First-principles data

Q: What does DFT-HSE06 give for orthorhombic AlIn2Sb3 [Imm2] (+2% [100] uniaxial strain, lateral dimensions fixed)?
A: The density of states within about 0.4 eV of the Fermi level is 0.289 states/eV per atom.

Task: estimate the DFT-HSE06 result for tetragonal Sr2PbO4 [I4/mmm].
Answer: density 6.563 g/cm³, mean distance to the nearest neighbour 2.188 Å, lattice constant a 4.233 Å, lattice constant c 12.61 Å and mean distance from the Pb site to its 6 nearest neighbours 2.120 Å

Q: What does OFR2 give for monoclinic Zr2CoNiSi2 [C2/m] (+1.5% [100] uniaxial strain, lateral dimensions fixed)?
A: The density of states within about 0.2 eV of the Fermi level is 0.601 states/eV per atom.

Q: What does DFT-PBEsol give for trigonal CoP2O6 [P-31m] (in the CoAs2O6 lattice)?
A: The bulk modulus is 97 GPa.

Task: estimate the DFT-PBEsol result for rhombohedral Rb4CdAs2 [R-3m].
Answer: elastic constant C13 6.80 GPa, elastic constant C33 33.58 GPa, elastic constant C44 4.32 GPa, Poisson's ratio (Hill average) 0.297, longitudinal speed of sound in a polycrystal 2.592 km/s and transverse speed of sound in a polycrystal 1.393 km/s

Task: estimate the DFT-r2SCAN result for tetragonal ordered AcLa2O4I0.5Br0.5 [I4/mmm].
Answer: lattice constant a 5.902 Å, lattice constant c 19.57 Å, density 6.551 g/cm³ and mean distance to the nearest neighbour 2.531 Å

Task: estimate the PET-MAD-S 1.6 (machine-learned potential) result for tetragonal MgScCuZn [P4/nmm].
Answer: volume 17.2 Å³/atom

Q: What does PET-OMAD-S (machine-learned potential) give for hexagonal KS [P63/mmc] (starting from the NiAs-type structure)?
A: The energy of formation is -0.38 eV/atom.
In the lab, K2S2 (P-62m) shows a formation enthalpy of -432 kJ/mol (powder, 298.15 K, National Bureau of Standards selected value from evaluated thermochemical measurements).

Q: What does DFT-PBEsol give for orthorhombic TaNb5P6 [Amm2] (-1% equibiaxial strain in (100))?
A: The density of states within about 0.4 eV of the Fermi level is 0.297 states/eV per atom, the energy relative to the unstrained cell is 2.980 meV/atom and the mean in-plane stress, positive in tension is -3.026 GPa.

Task: estimate the DFT-HSE06 result for Ti5Si [Cmmm].
Answer: volume 16.1 Å³/atom

Task: estimate the DFT-r2SCAN result for trigonal In5GaP3Sb3 [P3m1].
Answer: volume 29.3 Å³/atom

Q: What does r2SCAN+rVV10 give for monoclinic Sb3S4 [C2/m]?
A: The density is 4.678 g/cm³, the mean distance to the nearest neighbour is 2.607 Å, the lattice constant a is 7.624 Å, the lattice constant b is 3.777 Å, the lattice constant c is 12.38 Å and the β of the conventional cell is 100.7 °.

Task: estimate the HSEsol result for tetragonal CoOF [P41212] (in the TiOF lattice).
Answer: theoretical band gap 1.72 eV

Q: What does SCAN give for hexagonal W3GaC2 [P63/mmc]?
A: The density of states within about 0.4 eV of the Fermi level is 0.585 states/eV per atom.

Q: What does DFT-PBEsol give for tetragonal La3Fe2N6 [I4/mmm]?
A: The volume is 13.0 Å³/atom.

Q: What does DFT-PBEsol give for Ba3As2Sb [P-62m]?
A: The shear modulus (Hill average) is 15.14 GPa, the Young's modulus (Hill average) is 39.67 GPa, the elastic constant C11 is 55.14 GPa, the elastic constant C12 is 30.55 GPa, the elastic constant C13 is 23.55 GPa and the elastic constant C33 is 49.29 GPa.

Task: estimate the WC result for W2RuPt [P4/mmm].
Answer: theoretical band gap 0.00 eV

Task: estimate the DFT-PBEsol result for trigonal ordered Hf1.5Zr0.5BiAs [P3m1].
Answer: bulk modulus 113 GPa

Q: What does PET-OMat-S (machine-learned potential) give for triclinic BaSc2Te4O12 [P-1] (-2.4% uniaxial deformation along [100])?
A: The volume is 17.6 Å³/atom.

Task: estimate the OFR2 result for U2CoPtPb [Pmc21].
Answer: density of states within about 0.2 eV of the Fermi level 1.722 states/eV per atom, spin polarisation near the Fermi level 56.94 % and largest spin moment on one atom 1.831 μB

Q: What does DFT-PBEsol give for SrLa2Te2F4 [I4/mmm] (+1% uniaxial strain along [001])?
A: The theoretical smallest direct gap is 0.584 eV.

Q: What does DFT-PBEsol give for cubic Zn4P6N12S [I-43m] (-4.5% uniaxial deformation along [111])?
A: The energy relative to the unstrained cell is 18.14 meV/atom and the uniaxial stress, positive in tension is -10.23 GPa.

Q: What does HSEsol give for tetragonal Sr2Ir4InGe3 [P-4m2] (in the Ca2Ir4InGe3 lattice)?
A: The density of states within about 0.2 eV of the Fermi level is 0.342 states/eV per atom.

Task: estimate the DFT-HSE06 result for tetragonal Cu2ZnGeTe4 [I-42m] (remark: doubtful: it includes the strain energy of another functional's geometry).
Answer: energy of formation -0.30 eV/atom